TaIr in Pmma was studied in DFT (r2SCAN), where its volume equals 16 Å³ per atom. As measured, it has a volume of 15.47 Å³/atom (diffraction).
Within DFT (r2SCAN), CaCo2P2 in I4/mmm is found to have a volume of 14 Å³ per atom.
Within r2SCAN+U+rVV10, O$_{6}$SbTiTl in P312, trigonal is found to have a volume of 12 Å³ per atom.
Within HSE06+D3, 4H-I$_{2}$Pb in P6$_{3}$mc, hexagonal is found to have a volume of 40 Å³ per atom. As measured, it has a volume of 41.84 Å³/atom (diffraction).
Within DFT (r2SCAN), Ca$_{2}$NNa in R3m, rhombohedral is found to have a volume of 27 Å³ per atom.
Within r2SCAN+U, CuGeO$_{3}$ in P2$_{1}$/c, monoclinic is found to have a volume of 10 Å³ per atom. As measured, CuGeO3 (Pmma) has a volume of 11.95 Å³/atom (diffraction).
Nb$_{5}$O$_{9}$Sr$_{2}$ in P4/mmm, tetragonal was studied in r2SCAN+rVV10, where its volume equals 13 Å³ per atom. When it is measured, the volume is 12.90 Å³/atom (293 K, diffraction).
Within DFT (r2SCAN), AgIrNd$_{2}$ in P2$_{1}$/m, monoclinic is found to have a volume of 25 Å³ per atom.
Sc5Te4 in I4/m was studied in r2SCAN+rVV10, where its volume equals 27 Å³ per atom.
Within r2SCAN+U, MgNiMn3O8 in R-3m is found to have a volume of 11 Å³ per atom.
AlGeRe in P4/nmm, tetragonal was studied in DFT (r2SCAN), where its volume equals 14 Å³ per atom.
gamma-MnSe was studied in DFT (r2SCAN), where its volume equals 25 Å³ per atom. In the lab, it shows a volume of 24.70 Å³/atom (diffraction).
Ge$_{10}$Sc$_{11}$ in I4/mmm, tetragonal was studied in DFT (r2SCAN), where its volume equals 19 Å³ per atom.
Within DFT (r2SCAN), CuSb$_{3}$Zr$_{5}$ in P6$_{3}$/mcm, hexagonal is found to have a volume of 21 Å³ per atom.
Within hybrid DFT (HSE06), O$_{4}$SnZr in Cmmm, orthorhombic is found to have a volume of 12 Å³ per atom.
AgCr$_{3}$O$_{8}$ in C2/m, monoclinic was studied in r2SCAN+U, where its volume equals 13 Å³ per atom.
1T-WS2 in P-3m1 was studied in vdW-DF3-opt2, where its volume equals 18 Å³ per atom. As measured, WS2 (R3m) has a volume of 17.74 Å³/atom (diffraction).
Within HSE06+D3, O$_{3}$PRb in Pnma, orthorhombic is found to have a volume of 17 Å³ per atom. Experiment gives O3PRb (P21/c) a volume of 16.50 Å³/atom (diffraction).
Br$_{4}$KTl in Pnna, orthorhombic was studied in r2SCANh, where its volume equals 37 Å³ per atom.
Within r2SCAN+rVV10, In$_{2}$Se$_{3}$Zr in P2$_{1}$/m, monoclinic is found to have a volume of 27 Å³ per atom.
Within r2SCAN+rVV10, Au$_{3}$Pd$_{2}$Y$_{3}$ in P-62m, hexagonal is found to have a volume of 21 Å³ per atom.
Within DFT (r2SCAN), NbRe$_{2}$Ti in Fm-3m, cubic is found to have a volume of 16 Å³ per atom.
Within HSE06+D3, (CH3NH3)2HgCl4 in Cmce is found to have a volume of 13 Å³ per atom.
NTa$_{3}$Zr$_{3}$ in Fd-3m, cubic was studied in DFT (r2SCAN), where its volume equals 18 Å³ per atom.